First-principles data

compound; symmetry; case; theory; remark; result; observed
Sb4Se3Te3; P-1; neutral Se-on-Te antisite (6-fold site), 30-atom cell; optB86b-vdW; -; computed E_LUMO − E_HOMO 0.036 eV; -
TaW2N3; P-62m; (10-10) surface, 4.3 Å film; PBE; doubtful; density of states within about 0.2 eV of the Fermi energy 0.863 states/eV per atom; -
MgCd2Zn3O6; C2; -; PBE; -; E_f -1.45 eV per atom; -
InGaPAs; Cm; -; HSE06; -; "computed widest DOS gap near the Fermi level E_F 1.315 eV; computed E_LUMO − E_HOMO 1.315 eV"; -
InS; R3m; sheet, 4 layers; LDA; -; computed direct band gap 0.825 eV; bulk InS (β, orthorhombic): smallest direct gap = 2.58 eV
CaMn2Pb2; I4/mmm; (100) surface, 9.0 Å film; PET-OMat-S (machine-learned potential); not the ground state; specific surface energy 0.67 J/m²; -
B₂Al₂AsPSb₂; R3m; -; PW91; doubtful: it includes the strain energy of another functional's geometry; E_f -0.04 eV per atom; -
Pb₂SSe(11-20) surface; R-3m; 8.5 Å slab; WC; doubtful: it includes the strain energy of another functional's geometry; specific surface energy 0.35 J/m²; -
Sb2OTe2; C2/m; sheet, 1 layer; HSEsol; -; ionisation energy 5.06 eV; -
trigonal Te; -; -; PBE; -; cell volume per atom 34.7 A^3/atom; volume = 34.00 Å³/atom (diffraction)
BiSbSe₂Te; C2/m; 2D form, 2-layer-thick film; PBE+D3(BJ); -; conduction-band effective mass 0.10 m0; -
GeSiO₄; Pmn2₁; -; PBEsol; -; cell volume per atom 8.6 A^3/atom; -
Ba₃SrH₆N₂Se₁₂; P-6; -; HSE06@PBE; -; computed E_LUMO − E_HOMO 0.729 eV; -
Cr3Si-type Nb₃Pt; -; neutral Nb-on-Pt antisite, 32-atom supercell, Nb-rich conditions; PBEsol; -; formation energy -0.27 eV; -
CsRbSnI₆; F-43m; -; LDA; -; E_f -1.27 eV per atom; -
beta-BeO(001) surface; -; 9.4 Å slab; RPBE+D3; -; ionisation energy 6.53 eV; -
Ge3Si; R3m; (11-20) surface, 7.9 Å film, hydrogen-capped; HSE06@PBE; -; ionisation energy 4.80 eV; -
HfRh3; Pm-3m; -; SevenNet-0 (machine-learned potential); -; E_f -0.78 eV per atom; -
CoFe₇N₂; P4/mmm; -; r²SCAN; -; net spin moment 2.08 μ_B/atom; -
TiCu₂; -; (001)-oriented slab, around 9 Å in thickness, indices relative to the ordered structure's axes, outermost Cu exchanged for Co; PBEsol; -; "density of states within about 0.2 eV of the Fermi energy 0.979 states/eV per atom; spin polarization near the Fermi level -27.68 %; highest spin moment of any atom 0.631 Bohr magnetons"; -
rock salt LiCl; -; -; LAK; -; computed energy band gap 7.66 eV; band gap = 9.4 eV
PbSiC₂; P3m1; Ga at the Si position (site 2 of 3), site fraction 1/9; PBE; doubtful: it includes the strain energy of another functional's geometry; substitutional energy 0.83 eV; -
CdZnTeSe; Pmm2; -; Stillinger-Weber (force field); -; mixing energy relative to CdZnTe₂ and CdZnSe₂ in the P-4m2 structure 15.75 meV/atom; -
thortveitite (Sc₂Si₂O₇); C2/m; Al at the Si position, site fraction 1/6; PBE; -; substitutional energy 2.20 eV; -
Pb₂CdAs₂; Cmc2₁; -; PBE; without LO-TO splitting; highest optical phonon frequency at Γ 160 cm⁻¹; -
Mn₃CoB₄; Pm; -; PBEsol; -; E_f -0.50 eV per atom; -
ZrTe2; P-3m1; sheet, 1 layer; LDA; -; density of states within about 0.2 eV of the Fermi energy 0.343 states/eV per atom; -
TiNbAl₆; Cmmm; neutral Nb vacancy, 32-site supercell, all Δμ = 0 relative to the elemental phases; PBE; doubtful: it includes the strain energy of another functional's geometry; formation energy 2.56 eV; -
α-Na₂MoO₄; -; -; PBEsol; -; "a-axis length 9.090 Å; mass per unit volume 3.643 g/cc; average nearest-neighbor distance ⟨d_NN⟩ 1.951 Å; mean separation ⟨d⟩ between molybdenum and its 4 closest neighbors 1.776 Å"; a = 9.108 Å (spinel, 298 K), density = 3.6 g/cm³ (cubic, H1_1 type)
Zn₃CdSSeTe₂; Pmm2; -; PBE; -; "hole effective mass (harmonic mean over directions) 0.189 m0; Hill shear modulus 21.71 GPa; aggregate Young's modulus Y (VRH) 56.65 GPa; highest Γ-point phonon frequency of the simulation cell 256.7 cm⁻¹; mixing energy relative to Cd₄SSeTe₂ and Zn₄SSeTe₂ in the Pmm2 structure 6.769 meV/atom; isotropic Poisson ratio (VRH) 0.305"; -
MgIn₂N₂(11-20) surface; R-3m; 5.0 Å slab; PBE; -; "average nearest-neighbor distance ⟨d_NN⟩ 2.121 Å; distance between the top and bottom atomic planes of the slab 3.586 Å; smallest interatomic separation 2.069 Å"; -
Hf₃NbN₄; C2/m; Na at the Hf position (site 2 of 2), 8.33% Na-doped; PBEsol; -; "a-axis length 10.44 Å; b-axis lattice constant 3.148 Å; lattice parameter c 5.513 Å; mean dopant-site bond length (CN = 6) 2.299 Å; relative change in mean atomic volume 0.032 %"; -